First-principles data

HSE06 run on Ag4Hg (space group Immm) finished: volume per atom = 18.5 A^3/atom
PBEsol+DMFT run on CoRu3Ni4 (space group P4/mmm) finished: long-time d-shell moment in the paramagnet (maximum over sites) = 1.116 μB, maximum instantaneous local moment of a d shell = 1.679 μB, ratio of the quasiparticle effective mass to the band mass = 2.013
MS-PBEl run on TiMo2Ru3 (space group P4/mmm) finished: ΔE_f = -0.14 eV atom⁻¹
HSE06 run on Mg6AlGe (space group P4/mmm) finished: ΔE_f = -0.04 eV atom⁻¹
optB88-vdW run on GaSbSe4 (space group P-42c) finished: single-crystal elastic constant C13 = 9.28 GPa, single-crystal elastic constant C33 = 20.55 GPa, single-crystal elastic constant C44 = 6.57 GPa, ν_VRH = 0.343
DD-r2SCANH run on Sn3Pt2S8Se2 (space group P3m1), -1% axial strain in the [11-20] direction finished: calculated E_gap = 1.22 eV
r²SCAN run on Mg6GeO8 (space group Fm-3m), at 3 gigapascals finished: lattice parameter a = 8.319 Å, volumetric mass density = 3.997 g/cm3, mean NN distance = 1.998 Å, d_min(O–first shell) = 1.904 Å, distance from O to its farthest first-shell neighbor = 2.087 Å, volume strain ε_V = -1.850 %
r²SCAN run on FrBiF6 (space group R-3) finished: ΔE_f = -2.39 eV atom⁻¹
GGA-PBEsol run on elpasolite Cs2NaInBr6 finished: calculated minimum direct band gap = 1.867 eV
rVV10 run on FeB2 (space group P63/mmc) finished: calculated E_gap = 0.00 eV
vdW-DF2 run on TaW6 (space group R-3m) finished: ΔE_f = -0.06 eV atom⁻¹
MS0 run on rhombohedral perovskite LaNiO3 finished: total magnetic moment per atom = 0.20 μB per atom
PET-MAD-S 1.6 (machine-learned potential) run on L12 Pt3Sn (space group Pm-3m) (remark: without LO-TO splitting) finished: highest optical phonon frequency at Γ = 164 1/cm
HSE06 run on NaZr2AsTe2 (space group R-3m) finished: ΔE_f = -1.22 eV atom⁻¹
SevenNet-l3i5 (machine-learned potential) run on Si3C (space group R3m) finished: volume per atom = 14.8 A^3/atom
LDA run on ZnSnSeO6 (space group P312) (remark: doubtful) finished: hole effective mass (harmonic mean over directions) = 3.233 m_0
HSE06 run on LaAsO4 (space group I4_1/amd) finished: Γ-point frequency of the computational cell's topmost phonon branch = 872.1 1/cm
HSE06 run on W3N2 (space group R-3c) finished: ΔE_f = 0.04 eV atom⁻¹
GGA-PBEsol run on epsilon-Ti2N (space group P4_2/mnm) (remark: without LO-TO splitting) finished: highest optical phonon frequency at Γ = 657 1/cm
PBEsol+D3(BJ) run on BTe (space group R-3m) finished: calculated E_gap = 1.19 eV
PET-OMat-S+D3(BJ) (machine-learned potential) run on NaGaP2Se3S3 (space group P1) finished: G_Hill = 14.13 GPa, Young's modulus (Voigt–Reuss–Hill average) = 35.86 GPa, ν_VRH = 0.269
HSE06 run on GaBF4 (space group I-42m) finished: calculated minimum direct band gap = 6.380 eV
HSE06 run on ordered LaCo2Sb0.5As1.5 (space group Amm2) (remark: doubtful: the cell isn't fully relaxed) finished: ΔE_f = -0.76 eV atom⁻¹
r²SCAN run on ordered ScIn0.5Al0.5 (space group P4/mmm) finished: electronic density of states near the Fermi level (within about 0.4 eV) = 0.766 states/eV per atom, Γ-point frequency of the computational cell's topmost phonon branch = 293.6 1/cm
HSE03 run on FrOsF6 (space group R-3m) finished: total magnetic moment per atom = 0.38 μB per atom
HISS+SOC run on ordered Cd0.5Hg0.5Te (space group Pmn2_1) finished: calculated E_gap = 0.65 eV
GGA-PBEsol run on Ag2HgGeSe2Te2 (space group Fmm2) finished: volume per atom = 28.5 A^3/atom
GGA-PBEsol run on Zn4SSe2Te (space group I-42m) finished: calculated E_gap = 1.30 eV
TASK run on cubic spinel Ge2SiN4, +1% (111) biaxial strain finished: calculated minimum direct band gap = 2.706 eV
r2SCAN+D3(BJ) run on NbBSe (space group R-3m), +0.75% axial strain in the [1-100] direction finished: electronic density of states near the Fermi level (within about 0.2 eV) = 0.203 states/eV per atom, elastic strain energy = 0.723 meV/atom, axial stress under uniaxial loading (tensile positive) = 1.989 GPa
PET-OMat-S (machine-learned potential) run on ZrPtGe (space group F-43m), -3% (001) biaxial strain finished: volume per atom = 19.4 A^3/atom [lab value: unstrained ZrPtGe (Pnma): volume = 16.91 Å³/atom (295 K, diffraction)]
r²SCAN run on ordered Ti0.5Zr0.5NbSi (space group I4mm) finished: volume per atom = 17.3 A^3/atom